{"formula": "beta-stannous telluride", "xc": "LDA", "volume [Å³/atom]": 30.0, "measured": "volume = 31.11 Å³/atom (diffraction)"}
{"formula": "zircon-type LuVO4", "sg": "I41/amd", "case": "at 9 GPa", "xc": "PET-OMAD-S (machine-learned potential)", "volume [Å³/atom]": 12.0, "measured": "LuVO4 (I41/amd) at ambient pressure: volume = 12.80 Å³/atom (298 K, diffraction)"}
{"formula": "LaRu2Si2", "sg": "I4/mmm", "xc": "r²SCAN", "volume [Å³/atom]": 17.9}
{"formula": "α-Zr", "sg": "P63/mmc", "xc": "LDA", "volume [Å³/atom]": 21.7, "measured": "volume = 23.28 Å³/atom (diffraction)"}
{"formula": "zinc-blende aluminum monophosphide", "sg": "F-43m", "case": "+1% biaxial strain in the (001) plane", "xc": "r²SCAN", "volume [Å³/atom]": 20.7}
{"formula": "α-germanium(II) telluride", "xc": "PBEsol", "volume [Å³/atom]": 26.2, "measured": "GeTe (Fm-3m): volume = 27.27 Å³/atom (diffraction)"}
{"formula": "TaWMo2", "sg": "Fm-3m", "xc": "PBE", "volume [Å³/atom]": 16.4}
{"formula": "sodium yttrium sulfide", "sg": "R-3m", "case": "at 1 GPa", "xc": "SCAN", "volume [Å³/atom]": 22.0, "measured": "NaYS2 (R-3m) at ambient pressure: volume = 22.49 Å³/atom (302 K, diffraction)"}
{"formula": "Hf2ZrC3", "sg": "P-3m1", "xc": "PBE", "volume [Å³/atom]": 12.7}
{"formula": "NaCl-type lanthanum monoantimonide", "xc": "PBE", "volume [Å³/atom]": 35.1, "measured": "volume = 34.35 Å³/atom (diffraction)"}
{"formula": "CaMg2Sb2", "sg": "P-3m1", "xc": "LDA", "volume [Å³/atom]": 26.7, "measured": "volume = 28.51 Å³/atom (diffraction)"}
{"formula": "ordered LiI0.75Br0.25", "sg": "Pm-3m", "xc": "PBEsol", "volume [Å³/atom]": 24.4}
{"formula": "3C-carborundum", "xc": "MS2", "volume [Å³/atom]": 10.4, "measured": "volume = 10.35 Å³/atom (diffraction)"}
{"formula": "Al2BP3", "sg": "P3m1", "case": "-2.4% biaxial strain in the (0001) plane", "xc": "PET-OMat-S (machine-learned potential)", "volume [Å³/atom]": 17.2}
{"formula": "elemental silicon", "xc": "SCAN", "volume [Å³/atom]": 20.1, "measured": "volume = 20.02 Å³/atom (diffraction)"}
{"formula": "perovskite potassium metatantalate", "case": "-2.4% biaxial strain in the (001) plane", "xc": "PBEsol", "volume [Å³/atom]": 12.2, "measured": "unstrained KTaO3 (Pm-3m): volume = 12.69 Å³/atom (298 K, diffraction)"}